Within r²SCAN, the (011) surface of Ti6TaRh5 (space group Immm) is found to have a surface energy σ of 2.22 J/m2. Within r²SCAN+rVV10, CsTmCdTe3 (space group Cmcm) is found to have a mean atomic volume of 36.3 Å³/atom. In experiments on it, the volume is 36.54 Å³/atom (293 K, diffraction). LiNbO3-type ZnSnO3 (space group R3c) was studied in r²SCAN, where its high-frequency dielectric constant ε∞ (r2SCAN) equals 4.30. HgAlSbTe (space group R3m) (temperature: 300) was studied in Boltzmann equation in PBEsol, where its average lattice thermal conductivity at 300 K from the Boltzmann transport equation (PBEsol) equals 2.41 W m-1 K-1, its lattice thermal conductivity along the least conductive direction at 300 K (BTE, PBEsol) equals 1.63 W m-1 K-1, its ratio of highest to lowest directional lattice thermal conductivity at 300 K from the Boltzmann transport equation with PBEsol equals 1.71, its average fractional linewidth Γ/ω at T = 300 K from the phonon BTE with PBEsol force constants equals 3.40 % and its relative contribution of phonon coherences to the lattice thermal conductivity at 300 K (BTE, PBEsol) equals 2.13 %. orthorhombic perovskite CaVO3 was studied in r²SCAN+DMFT at 600 K with no U on the anions, paramagnetic, from the conductivity under 0.5 eV (remark: as a metal, which may be false), where its DMFT plasma frequency from the optical conductivity below 0.5 eV equals 2.96 eV. Zr3Ti3N (space group Fd-3m) was studied in G0W0@r²SCAN, where its G0W0 electron lifetime at 2 eV equals 4.3 fs, its G0W0 electron inelastic scattering length at 2 eV equals 0.7 nm, its G0W0 electron inelastic scattering length at 5 eV equals 0.2 nm, its G0W0 hole lifetime at 2 eV equals 1.9 fs and its inelastic scattering length of holes at 2 eV in the G0W0 approximation equals 0.3 nm. Within r²SCAN+rVV10, CsIOF4 (space group Pnma) is found to have a magnetization M of 0.00 μB/atom. Within r²SCAN+rVV10, scheelite-type RbReO4 is found to have a calculated Eg of 4.68 eV. Cr2AlC MAX phase was studied in r²SCAN, where its magnetization M equals 0.00 μB/atom. Within r²SCAN+rVV10, Cd3In2Se6 (space group R3) is found to have a calculated Eg of 1.20 eV. Within r²SCAN, a (0001)-oriented surface of MnRu3 (space group P6_3/mmc) is found to have an electron work function of 4.80 eV. Mg4CdSe5 (space group Cmc2_1) was studied in r²SCAN, where its high-frequency dielectric constant ε∞ (r2SCAN) equals 4.58. Within r²SCAN, InGeSe (space group R-3m) is found to have a mean atomic volume of 28.2 Å³/atom. Bi3TeSe6 (space group P2_1/m) was studied in r²SCAN+rVV10, where its density equals 6.72 g/cm^3, its formation energy with respect to competing phases equals 69 meV atom⁻¹, its cohesive energy Ec equals 2.90 eV/atom and its DOS at the Fermi level equals 0.05 per eV per atom. C15 LaNi2 was studied in GGA-PBEsol, where its electrical resistivity of a square nanowire 8 nm wide at 300 K equals 39.2 μΩ-cm. Within r²SCAN, PtTe5 (space group P2/m) is found to have a shear elastic modulus of 23 GPa and an elastic modulus (E) of 56 GPa. Na2Mg2Si5O13 (space group C2/m) (temperature: 300) was studied in r²SCAN, where its 4ph scattering rate Γ_4ph normalised by the total rate for heat-carrying modes at 300 K (BTE with r2SCAN force constants) equals 15.0 % and its cutoff MFP giving half of the total lattice thermal conductivity at 300 K by the BTE with the r2SCAN meta-GGA equals 4.8 nm. Within HSE, thortveitite (Sc2Si2O7) is found to have a maximum directional lattice thermal conductivity κ_lat at T = 300 K (BTE with HSE06 force constants) of 11.49 W m-1 K-1. chalcopyrite MgSiP2 (gap: G0W0, wavelength: 589, thickness: 500) was studied in r²SCAN with independent particles and G0W0's gap, at 589 nm, where its sub-direct-gap refractive index n(589 nm) equals 2.884 and its birefringence at 589 nm (if below the direct band gap) equals 0.033. InAl2P3 (space group Cc) was studied in r²SCANh, where its calculated Eg equals 2.42 eV. Within an optimally tuned hybrid (PBE-based, with a spin-orbit correction), rocksalt BaO is found to have a calculated band gap indirectness (E_dir − Eg) from the optimally tuned hybrid of 0.00 eV. Within r²SCAN+rVV10 with independent particles and HSE06's gap, Mg2TeSe (space group R3m) is found to have a polarization-dependent absorption edge shift of 0.31 eV, an IPA optical dielectric constant of 4.84, a theoretical maximum solar cell efficiency for a film 500 nm thick of 5.4 % and an abs. coeff. (589 nm) of 0.00 per μm. The (012) surface of PrRhIn4 (space group Pmma) was studied in r²SCAN+rVV10, where its surface energy σ equals 1.06 J/m2. Within r²SCAN, a (11-20)-oriented surface of GaSn2Bi (space group R3m) is found to have an electron work function of 4.32 eV. Within the Boltzmann equation for a metal (r²SCAN, scaled by Ziman's formula, with PBEsol's spin-orbit correction), Sc2SiTe (space group R-3m) is found to have a ρph(77 K) from Ziman's formula (r2SCAN, with any SOC correction) of 2.37 μΩ-cm. Within r²SCAN, intrinsic part, bands filled at 300 K, Hf3SiC (space group Cmcm) is found to have an unconventional spin Hall conductivity (r²SCAN, spin polarisation along the spin flow) of 79 ħ/e S/cm and a spin Hall conductivity (r2SCAN) of -161 ħ/e S/cm. Within r²SCAN+rVV10, K3In4Bi4 (space group Immm) is found to have a density of 6.22 g/cm^3, a formation energy with respect to competing phases of 39 meV atom⁻¹, a cohesive energy Ec of 2.45 eV/atom and a DOS at the Fermi level of 0.25 per eV per atom. Cu2CdSiTe2Se2 (space group Fmm2) was studied in r²SCAN, where its highest principal lattice thermal conductivity (LTC) at 300 K from an r2SCAN phonon BTE calculation equals 3.35 W m-1 K-1. Within Boltzmann equation in r²SCAN+rVV10, defect chalcopyrite MnGa2S4 (remark: without scattering by spins) is found to have a ratio of largest to smallest principal lattice thermal conductivity at 300 K from the phonon Boltzmann equation at the r²SCAN level of 1.45, a lowest principal lattice thermal conductivity at 300 K from the phonon Boltzmann equation with r2SCAN force constants of 9.40 W m-1 K-1 and an average lattice thermal conductivity at 300 K (r2SCAN+rVV10) of 10.82 W m-1 K-1. Within anisotropic Eliashberg theory in r²SCAN, Tm2Ni2Sn (space group P4/mbm) is found to have an anisotropic Migdal–Eliashberg critical temperature Tc calculated with r²SCAN of 0.2 K. Nb5S4 (space group I4/m) was studied in r²SCAN, where its density equals 6.32 g/cm^3, its formation energy with respect to competing phases equals 13 meV atom⁻¹, its cohesive energy Ec equals 5.88 eV/atom and its DOS at the Fermi level equals 0.54 per eV per atom. Within r²SCAN, Ni2PtSi4 (space group R-3m) is found to have a magnetization M of 0.00 μB/atom.